Task: estimate the PBEsol result for Pt2Mo-type VNi2 (space group Immm) (-3% uniaxial strain along [010]).
Answer: lattice parameter a 2.534 Å, b-axis length 3.417 Å, c 7.581 Å, mass density 8.516 g/cc, mean NN distance 2.473 Å and shortest Ni–neighbor distance in the first coordination shell 2.472 Å
In experiments on VNi2 (Immm), a = 2.559, b = 3.549, c = 7.641 Å (diffraction, on the paper's own axes).

Task: estimate the PBE+D3(BJ) result for trigonal AuBSe2 (space group P3m1) (-3% biaxial strain in the (0001) plane).
Answer: lattice parameter a 2.969 Å, c 9.452 Å, mass density 8.414 g/cc, mean NN distance 2.228 Å, shortest B–neighbor distance in the first coordination shell 1.977 Å and longest B–neighbour distance in the first coordination sphere 1.991 Å

Q: What does optB88-vdW give for TaTi3Si2Ge2 (space group Pmmm) (+3% uniaxial strain along [010])?
A: The density of states within about 0.2 eV of the Fermi energy is 0.586 states/eV per atom.

Q: What does GW (G₀W₀@LDA) give for trigonal Mg2Br3I (space group P3m1) (at 3 GPa)?
A: The calculated minimum vertical band gap is 4.766 eV.

Q: What does revPBE give for tetragonal PdAgCu2 (space group P4/mmm) (on the lattice of AuAgCu2) (remark: doubtful)?
A: The average v_F is 7.968 10⁵ m/s.

Task: estimate the GW (G₀W₀@PBE) result for trigonal ScAl3O6 (space group P-3m1) (at 12 GPa).
Answer: calculated band gap E_g 6.80 eV

Q: What does PBE give for trigonal Ni5Pd (space group P-3m1)?
A: The net spin moment is 0.59 μ_B/atom.

Task: estimate the rev-vdW-DF2 result for orthorhombic GeS (space group Pnma) (+2% uniaxial strain along [001], other dimensions held).
Answer: mean NN distance 2.463 Å, shortest Ge–neighbor distance in the first coordination shell 2.463 Å and longest Ge–neighbour distance in the first coordination sphere 2.467 Å

Task: estimate the r²SCAN result for Rb3CoNiO4 (space group Cmcm).
Answer: calculated lowest unoccupied minus highest occupied band energy on the Brillouin-zone sampling grid (can exceed the band gap, 0 if smaller than 0.1 eV) 0.92 eV

Q: What does PET-OMat-S (machine-learned potential) give for AgLu2Ge2 (space group P4/mbm)?
A: The V/N is 20.7 Å³ per atom.

Task: estimate the r²SCAN result for monoclinic TiSn3S4Se4 (space group C2/m) (-2.4% uniaxial strain along [001]).
Answer: lattice parameter a 12.60 Å, b-axis length 7.711 Å, c 7.147 Å, mass density 4.819 g/cc, mean NN distance 2.555 Å and shortest S–neighbor distance in the first coordination shell 2.453 Å

Task: estimate the MACE-MPA-0 (machine-learned potential) result for monoclinic InAl2N3 (space group Cm) (+1.2% biaxial strain in the (010) plane).
Answer: V/N 12.4 Å³ per atom

Task: estimate the PET-OMat-S (machine-learned potential) result for clausthalite (PbSe).
Answer: V/N 30.0 Å³ per atom
In the lab, it shows a volume of 28.67 Å³/atom (298 K, diffraction).

Task: estimate the LDA result for monoclinic WGeSi (space group Cm) (+2% uniaxial strain along [010]).
Answer: V/N 14.1 Å³ per atom

Q: What does WC give for rhombohedral As2SeTe2 (space group R-3m) (remark: doubtful: it includes the strain energy of another functional's geometry)?
A: The energy per atom referenced to the C2/m structure is -79.21 meV/atom.

Task: estimate the PET-OMAD-S (machine-learned potential) result for hexagonal SnC (space group P63mc) (remark: without LO-TO splitting).
Answer: highest optical phonon frequency at Γ 644 cm-1

Q: What does PBE give for HfWN2 (space group P-6m2) (+1.2% biaxial strain in the (0001) plane)?
A: The lattice parameter a is 3.001 Å, the c is 5.688 Å, the mass density is 14.61 g/cc, the mean NN distance is 2.204 Å, the shortest W–neighbor distance in the first coordination shell is 2.165 Å and the longest W–neighbour distance in the first coordination sphere is 2.165 Å.

Q: What does PBE give for RuCoAl2 (space group I41/amd) (remark: doubtful: it includes the strain energy of another functional's geometry)?
A: The E_rel (reference: P4/mmm ordering, 33% unlike pairs) is -8.018 meV/atom.

Q: What does PBE give for monoclinic Mg5CdO6 (space group C2/m)?
A: The E_form is -2.39 eV/atom.

Task: estimate the HSE06 result for tetragonal Mg2SSe (space group P-4m2).
Answer: calculated band gap E_g 3.74 eV

Q: What does LDA give for L12 TiPt3 (space group Pm-3m)?
A: The average v_F is 2.612 10⁵ m/s.

Q: What does SCAN give for beta-Ga2O3 (+3.38% shear strain between [001] and [010])?
A: The calculated band gap E_g is 2.82 eV.
As measured, unstrained Ga2O3 (C2/m) has a band gap of 4.8 eV.

Task: estimate the PET-MAD-S 1.6 (machine-learned potential) result for trigonal AuCuSnSb (space group P3m1).
Answer: E_form -0.04 eV/atom

Task: estimate the HSE06@PBE result for orthorhombic SiGe3O8 (space group Immm) (-1% biaxial strain in the (001) plane).
Answer: calculated band gap E_g 4.03 eV